NaCrNbS₄ (P2/m, monoclinic) by PET-OMat-S (machine-learned potential) => lowest optical-branch frequency at the BZ center (negative for an imaginary mode) -86.02 1/cm
Bi₂Sb₄Se₂Te₇ (Cm, monoclinic) by DFT-LDA (remark: doubtful: it includes the strain energy of another functional's geometry) => formation energy per atom -0.2 eV atom⁻¹
ZrTa₅N₆ (C2/m, monoclinic) by MACE-MPA-0 (machine-learned potential) => G_VRH 80.18 GPa, Hill-averaged Young's modulus 220.0 GPa, isotropic Poisson ratio (VRH) 0.372, longitudinal sound speed in the polycrystalline material 5.457 km s⁻¹, shear sound speed (polycrystalline) 2.465 km s⁻¹, θ_D from the mean sound velocity 368.5 K
W₂N (P3̄1m, trigonal), +2% biaxial strain in the (0001) plane, other dimensions held by optB88-vdW => energy relative to the unstrained structure 20.07 meV atom⁻¹, mean in-plane stress (negative in compression) 12.09 GPa
Sc6BSnSi (P-6) by PET-OMat-S (machine-learned potential) => average volume per atom 20 Å³/atom
TaNbO₅ (P2/m, monoclinic), +1.2% biaxial strain in the (001) plane by r²SCAN (remark: doubtful) => effective mass of electrons 1.48 m_e
Ga₂CS (R3m, rhombohedral) by vdW-DF2 => m_h* (harmonic average over directions) 0.213 m_e, G_VRH 41.27 GPa, Hill-averaged Young's modulus 100.8 GPa, C11 159.7 GPa, C12 33.29 GPa
Zn₂AsI (P3m1, trigonal) by PET-OMat-S (machine-learned potential) => average volume per atom 25 Å³/atom
TaWAs₂Cl₂ (P6̄m2, hexagonal), at 2 GPa by PBE+D3(BJ) => volume change -3.223 %
Ni11Ge2Te4 (P4mm), at 4 GPa by rVV10 => a-axis lattice constant 3.706 angstrom, length of lattice vector c 18.84 angstrom, ρ 8.348 g/cc, avg. NN distance r_NN 2.514 angstrom, d_min(Ni–first shell) 2.502 angstrom, first-shell Ni bond distance (max.) 2.671 angstrom
Ti₆CN₅ (P2/m, monoclinic) by GFN1-xTB (tight binding) => average volume per atom 9 Å³/atom
PtNiSi₂ (Pmc2₁, orthorhombic) by PET-OMAD-S (machine-learned potential) (remark: without LO-TO splitting) => highest Γ-point phonon frequency 411 1/cm
Ag₉InSn₂ (P6̄m2, hexagonal), +2.4% biaxial strain in the (11-20) plane, other dimensions held by GGA-PBE => DOS within ~0.4 eV of E_F 0.328 states/eV per atom, energy relative to the unstrained structure 9.588 meV atom⁻¹, mean in-plane stress (negative in compression) 3.130 GPa
SnGeSe₂ (P4/mmm, tetragonal) by GGA-PBE => ρ 5.718 g/cc, avg. NN distance r_NN 2.937 angstrom, a-axis lattice constant 4.156 angstrom, length of lattice vector c 5.874 angstrom, mean bond length between the Se site and its 6 nearest neighbours 2.938 angstrom
NaO (P6̄2m, hexagonal) by GGA-PBEsol => lowest optical-branch frequency at the BZ center (negative for an imaginary mode) 148.5 1/cm, mean high-frequency relative permittivity 2.506, direction-averaged n(0) 1.583, optical anisotropy Δn (n_e − n_o) 0.137
HfSSe (P6₃mc, hexagonal) by PBE+D3(BJ) (remark: doubtful) => DOS within ~0.2 eV of E_F 0.107 states/eV per atom
double perovskite Sr₂ZnWO₆ (P2₁/c, monoclinic), -1.5% uniaxial strain along [010] by GGA-PBEsol => a-axis lattice constant 5.631 angstrom, lattice constant b 5.522 angstrom, length of lattice vector c 9.743 angstrom, ρ 6.985 g/cc, avg. NN distance r_NN 2.055 angstrom, d_min(W–first shell) 1.922 angstrom; vs experimental value: Sr2ZnWO6 (P21/c): a = 5.632 Å (powder XRD, on the paper's own axes)
Ba₂ScTaO₆ (P4/mmm, tetragonal) by DFT-LDA (remark: doubtful) => m_h* (harmonic average over directions) 1.648 m_e
Cu₂AlGaO₄ (P3̄m1, trigonal) by GGA-PBE => bulk modulus B_0 159 GPa
chalcopyrite MgSiN₂, -1.5% uniaxial strain along [110] by GGA-PBE => calculated smallest direct gap 3.727 eV; vs experimental value: MgSiN2 (Pna21): smallest direct gap = 6.35 eV (film, optical transmittance)
Fe₃Co₂O₅ (R3̄m, rhombohedral), -1.5% uniaxial strain along [0001], other dimensions held by GGA-PBEsol (remark: doubtful) => DOS within ~0.2 eV of E_F 0.842 states/eV per atom, degree of spin polarisation around E_F -78.53 %
BaCdSb₂ (I4/mmm, tetragonal) by GGA-PBEsol => average volume per atom 31 Å³/atom
cubic perovskite CsCaBr₃ (Pm3̄m, cubic), at 6 GPa by r²SCAN => average volume per atom 31 Å³/atom
CaZn₂P₂ (P3̄m1, trigonal), -1% biaxial strain in the (0001) plane by PBEsol+D3(BJ) => m_h* (harmonic average over directions) 0.220 m_e, energy relative to the unstrained structure 2.550 meV atom⁻¹, mean in-plane stress (negative in compression) -2.083 GPa
Sc2Al2C2Sn (R3m) by GGA-PBEsol => formation energy per atom 0.0 eV atom⁻¹
CoCuAl (Imma, orthorhombic) by EAM (force field) => lowest optical-branch frequency at the BZ center (negative for an imaginary mode) 11.22 1/cm
Sr2SbCl (P4/mmm) by GGA-PBEsol => lowest optical-branch frequency at the BZ center (negative for an imaginary mode) -28.24 1/cm
HfSeTe, ultrathin sheet, +3% biaxial strain in its plane by GGA-PBEsol => lowest optical-branch frequency at the BZ center (negative for an imaginary mode) 85.60 1/cm
In₂GaBN₄ (P3m1, trigonal) by GGA-PBEsol => ρ 6.329 g/cc, avg. NN distance r_NN 1.847 angstrom, a-axis lattice constant 3.222 angstrom, length of lattice vector c 10.69 angstrom, mean bond length between the B site and its 4 nearest neighbours 1.815 angstrom
LiAuTaCl₆ (R3, rhombohedral) by LDA+SOC => DOS within ~0.2 eV of E_F 0.617 states/eV per atom
zincblende ZnS (F4̄3m, cubic), -2% uniaxial strain along [111] by GGA-PBEsol (remark: without LO-TO splitting) => highest Γ-point phonon frequency 287 1/cm; vs experimental value: unstrained ZnS (F-43m): highest zone-centre phonon = 277 cm⁻¹ (Raman scattering at room temperature)
SiH (P3̄m1, trigonal), -2% biaxial strain in the (0001) plane by DFT-LDA (remark: without LO-TO splitting) => highest Γ-point phonon frequency 2120 1/cm